In the lab, bulk KBiS2 (R-3m) shows a band gap of 1.55 eV (powder, diffuse reflectance). The (11-20) surface of KBiS2 [P-3m1] (8.1 Å film) was studied in HSE06, where its calculated energy gap equals 2.66 eV.
Experimentally, CrI3 (R-3) has an optical gap of 1.5 eV (film, 1 layer, differential reflectance). A sheet of CrI3 [R-3] (2 layers) was studied in HSE06+D3(BJ), where its calculated energy gap equals 1.82 eV.
Within optB86b-vdW, In2SnBr2I2(110) [C2/m] (12.4 Å film) is found to have a calculated energy gap of 1.82 eV.
ScTiAg4(110) [P4/mmm] (9.7 Å film) was studied in HSE12, where its calculated energy gap equals 0.00 eV.
Hf4ZrC2N3(100) [C2/m] (4.7 Å film) was studied in HSE12, where its calculated energy gap equals 0.00 eV.
Within PBEsol, BaNi3 [R-3m] is found to have a calculated energy gap of 0.00 eV.
BaPdO3(100) [C2/m] (4.9 Å film) was studied in HISS, where its calculated energy gap equals 3.73 eV.
SrPd2ZnAl [I-4m2] was studied in OFR2, where its calculated energy gap equals 0.00 eV.